Computed values

r²SCAN+rVV10 gives XeF3 (space group P21/c, No. 14) a theoretical bandgap energy of 3.5 eV. HSE06 hybrid DFT predicts that RbNaThBr6 (space group P-31c, No. 163) has a theoretical min. direct gap of 5.74 eV, a theoretical band gap with SOC of 5.56 eV and a theoretical min. direct gap (incl. SOC) of 5.59 eV. r2SCAN meta-GGA gives Ta2VMn (space group P4/mmm) an unscreened intraband plasma energy of 5.26 eV, a lowest bulk plasmon energy of 22.37 eV, a solar absorptance of an opaque sample of 38 %, a luminous transmittance of a 10 nm thick film of 18 %, a spectral width of the indefinite-permittivity range of 0.00 eV and a mean imaginary part of the interband dielectric function from 800 to 2500 nm of 41. r2SCAN meta-GGA predicts that Sc3RhIr2Sn3 (space group P-62m) has an interband contribution to ε2 at 3 eV of 18 and an interband contribution to ε2 at 5 eV of 11. r2SCAN meta-GGA predicts that Ba4Ni (space group Fdd2, No. 43) has a volume scaling exponent of the magnetic moment of 0.26 and a bulk modulus under hydrostatic loading of 10.6 GPa. r2SCAN meta-GGA predicts that Y2Pt4SnGe3 (space group P-4m2, No. 115) has an average QTAIM charge of Y of 1.83 e, an average QTAIM charge of Pt of -1.21 e, an average QTAIM charge of Sn of 0.63 e and an average QTAIM charge of Ge of 0.18 e. HSE06 hybrid DFT predicts that KZrCl14 (space group P1, No. 1) has a theoretical min. direct gap of 1.61 eV. When Mn2O3 (Ia-3) is measured, the density is 4.81 g/cm³ (given as specific gravity) and the bulk modulus is 169.1 GPa (powder, synchrotron X-ray diffraction in a diamond anvil cell). r²SCAN+U predicts that Mn2O3 (space group C2/c) has a shear modulus of 75.4 GPa, a modulus of elasticity in tension of 196 GPa, a Poisson's ratio ν of 0.30, a crystal density of 5.05 g/cm3, a bulk modulus under hydrostatic loading of 156 GPa and a universal elastic anisotropy (AU) of 0.42. r2SCAN meta-GGA gives SrCu2InS4 (space group I-42m, No. 121) a NN Cu–S separation of 2.38 Å, a NN In–S separation of 2.48 Å and a NN Sr–S separation of 3.04 Å. r²SCAN+U+rVV10 gives Ba2FeO3Br (space group P4/nmm) a ⟨V_Bader⟩(Ba) of 23.0 Å^3, a ⟨V_Bader⟩(Fe) of 8.8 Å^3, a ⟨V_Bader⟩(O) of 14.0 Å^3 and a ⟨V_Bader⟩(Br) of 33.2 Å^3. r2SCAN meta-GGA predicts that Ca2PdGa12 (space group P4/mmm, No. 123) has a CIE L* of 83, a CIELAB a* of -1, a colour coordinate b* of -1 and a C*ab of 2. r2SCAN meta-GGA gives Y5Rh4Ir (space group P4/mmm) a magnitude of the spin contribution to the iridium magnetic moment in the presence of SOC of 0.22 μ_B and a total spin mag. moment incl. SO coupling of 0.19 μB per formula unit. r²SCAN+rVV10 gives Ag3ZrCl7 (space group Cm, No. 8) a hole mass parallel to the c-axis of 2.4 m₀, an effective hole mass parallel to b of 2.9 m₀ and a hole effective mass perpendicular to the bc plane of 21 m₀. r2SCAN meta-GGA gives CsTl2Pb (space group P21/m, No. 11) an E_f of -0.2 eV per atom. r2SCAN meta-GGA gives CaLa2CoSn (space group P4/mmm, No. 123) a La NQCC (absolute value) of 105 MHz, a frequency of the uppermost La NQR line of 22.1 MHz, a Vzz at the Co nucleus of -8.29 ×10²¹ V/m², a cobalt electric field gradient (EFG) asymmetry parameter of 0.00, a Co NQCC (absolute value) of 84.1 MHz and a frequency of the uppermost Co NQR line of 18.0 MHz. r2SCAN meta-GGA gives La2InSn (space group Imma, No. 74) an average QTAIM charge of La of 1.15 e, an average QTAIM charge of In of -0.95 e and an average QTAIM charge of Sn of -1.35 e. r²SCAN+rVV10 predicts that ZnC2O4·2H2O (space group C2/c) has a single-crystal elastic constant C44 of 9.7 GPa, a single-crystal elastic constant C55 of 14.1 GPa, a single-crystal elastic constant C66 of 8.3 GPa, a single-crystal elastic constant C15 of 0.9 GPa, a single-crystal elastic constant C25 of 0.1 GPa and a single-crystal elastic constant C35 of 3.6 GPa. r2SCAN meta-GGA predicts that Np2Au3Al4Si2 (space group Cmmm) has a m(Np) of 3.77 μ_B and a m(Si) of -0.04 μ_B. r2SCAN meta-GGA predicts that CaCu3Ir4O12 (space group Im-3, No. 204) has a ⟨V_Bader⟩(Ca) of 11.0 Å^3, a ⟨V_Bader⟩(Cu) of 9.5 Å^3, a ⟨V_Bader⟩(Ir) of 12.0 Å^3 and a ⟨V_Bader⟩(O) of 10.0 Å^3. r2SCAN meta-GGA predicts that HfZr3Mo8 (space group R3m) has an E_f of -0.1 eV per atom. r²SCAN+U predicts that Ac2MnInO6 (space group C2/m, No. 12) has an effective mass of holes at 11° to the bc-plane normal of 0.54 m₀, a hole effective mass at 11° from the c axis of 1.8 m₀ and an effective hole mass parallel to b of 2.4 m₀. r2SCAN meta-GGA predicts that YPdSn (space group P-62m, No. 189) has a number of electrons in occupied 5p states per Sn atom of 3.0 and a DOS-weighted average of E − EF over occupied Sn 5p states of -2.51 eV. r²SCAN+rVV10 gives Sr2MnInSe5 (space group Cmc21, No. 36) a net magnetization of 0.4 μB/atom. HSE06 hybrid DFT predicts that AcFeTh2N5 (space group I4/mcm, No. 140) has a theoretical min. direct gap of 0.89 eV. r²SCAN+rVV10 predicts that Sr3Au2As4 (space group C2/m, No. 12) has a mean imaginary part of the interband dielectric function from 800 to 2500 nm of 18. r2SCAN meta-GGA gives Ir2AuB2 (space group I4/mmm, No. 139) a resistivity–mean free path product along the worst axis of 156 ×10⁻¹⁶ Ω m². r2SCAN meta-GGA predicts that HfZrMoNi (space group F-43m) has an electronic density of states at the Fermi level N(EF) of 0.49 per eV per atom. r²SCAN+U shifted to the HSE06 gap predicts that Rb2NaCrOF5 (space group Fmm2, No. 42) has a long-wavelength refractive index of 1.57, a high-frequency dielectric constant of 2.48, a real part of the complex refractive index at 589 nm of 1.60, a birefringence in the long-wavelength limit of 0.168, a birefringence at 589 nm of 0.183 and a threshold energy for direct absorption of 1 per micrometer of 2.66 eV. r2SCAN meta-GGA predicts that FeCuSb2 (space group P-3m1, No. 164) has a Vzz at the Fe nucleus of -3.24 ×10²¹ V/m², an iron electric field gradient (EFG) asymmetry parameter of 0.48, a Vzz at the Cu nucleus of -3.27 ×10²¹ V/m², a copper electric field gradient (EFG) asymmetry parameter of 0.23, a Cu NQCC (absolute value) of 17.4 MHz and a frequency of the uppermost Cu NQR line of 8.77 MHz. r2SCAN meta-GGA predicts that Ba3Pt8Sn (space group R3m, No. 160) has a CIE L* of 77, a CIELAB a* of -1, a colour coordinate b* of 2 and a C*ab of 2. In experiments on VN (Fm-3m), the plasma energy is 6.4 eV (film, 300 nm, spectroscopic ellipsometry). r2SCAN meta-GGA predicts that WC-type VN (space group P-6m2, No. 187) has an unscreened intraband plasma energy of 1.62 eV, a minimum unscreened plasma energy over polarizations of 1.49 eV, a lowest bulk plasmon energy of 14.17 eV, a solar absorptance of an opaque sample of 51 %, a luminous transmittance of a 10 nm thick film of 18 % and a spectral width of the indefinite-permittivity range of 0.00 eV. r²SCAN+rVV10 predicts that Rb2LiNpS4 (space group P2/m, No. 10) has a ⟨V_Bader⟩(Rb) of 26.8 Å^3, a ⟨V_Bader⟩(Li) of 4.0 Å^3, a ⟨V_Bader⟩(Np) of 18.5 Å^3 and a ⟨V_Bader⟩(S) of 32.4 Å^3.